First-principles data

When monoclinic MnRh3Pt(010) surface (P21/m, No. 11) (7.6-Å-thick slab) is calculated with BEEF-vdW (remark: not the ground state), the magnetization M is 0.66 μB/atom. When tetragonal MgHg2Zn2Te5 (I-4m2, No. 119) is calculated with PBEsol, the calculated largest E_g near the Fermi energy is 0.337 eV and the calculated ε(lowest unoccupied) − ε(highest occupied) is 0.337 eV. We ran r2SCAN on Ti_Al (q = 0) (next to 2 Co and 6 Ni) in triclinic TiCoNi4Al4 (P1, No. 1) (30 atoms per supercell) and found that its mean outward relaxation of the nearest neighbours around the defect is -0.003 Å and its maximum change in position of a host atom is 0.042 Å. We ran r²SCAN+SOC on He_i (q = 0) in tetragonal Ag3GeS4 (I-42m, No. 121) (32 atoms per supercell) and found that its electronic density of states near the Fermi level (within about 0.4 eV) is 0.514 states/eV per atom. When undoped SnS2 (4-layer polytype, P63mc) is measured, the band gap is 2.22 eV (optical absorption). We ran LDA on Te substituting for S (site 2 of 2) in 4H-SnS2 (P63mc) (1 in 16) and found that its calculated largest E_g near the Fermi energy is 0.504 eV and its calculated ε(lowest unoccupied) − ε(highest occupied) is 0.504 eV. We ran WC on V_Ni (q = 0) in cubic NiSn2 (Fm-3m, No. 225) (24 atoms per supercell) (remark: doubtful) and found that its electronic density of states near the Fermi level (within about 0.4 eV) is 0.401 states/eV per atom. When hexagonal V2CrB6(10-10) surface (P6/mmm, No. 191) (4.4-Å-thick slab) is calculated with r2SCAN, the workfunction is 5.48 eV. We ran PET-MAD-S 1.6 (machine-learned potential) on PdAu3Cu2Sn8 (Pm) and found that its volume per atom is 22.2 Å3/atom. When NbVO5 (P21/m) is calculated with DD-r²SCANH, the calculated E_g is 3.80 eV. We ran PBEsol on the (001) surface of Nb2V2C3 (C2/m) (14.9 Å film) and found that its workfunction is 3.83 eV. When monoclinic Ga4P3Sb(010) surface (Cm, No. 8) (5.9-Å-thick slab) is calculated with HSE06, the calculated lowest direct bandgap is 1.039 eV. When V_O (q = 0) (site 4 of 4) in monoclinic Mg5Zn3O8 (P2/m, No. 10) (32 atoms per supercell) is calculated with r2SCAN, the mean outward relaxation of the nearest neighbours around the defect is -0.030 Å and the maximum change in position of a host atom is 0.251 Å. When Ni substituting for W (site 2 of 2) in monoclinic WO3 (P21/c) (1 in 8) is calculated with r2SCAN, the substitution energy E_sub is 10.51 eV. When trigonal KBiS2(10-10) surface (P-3m1, No. 164) (10.5-Å-thick slab) is calculated with r2SCAN, the ionisation energy is 5.13 eV. We ran GW (G₀W₀@PBEsol) on S_Se (site 2 of 3) in orthorhombic WMoSe3Te (Pmm2, No. 25) (1 out of 12) and found that its calculated largest E_g near the Fermi energy is 1.084 eV and its calculated ε(lowest unoccupied) − ε(highest occupied) is 1.084 eV. We ran PBEsol on La substituting for Sr in Ba3SrPt (R-3m) (1 in 7) and found that its unit-cell parameter a is 8.755 Å, its length of lattice vector c is 10.71 Å, its average distance from the impurity site to the 12 nearest atoms is 4.309 Å and its lattice volume change on a per-atom basis is -0.790 %.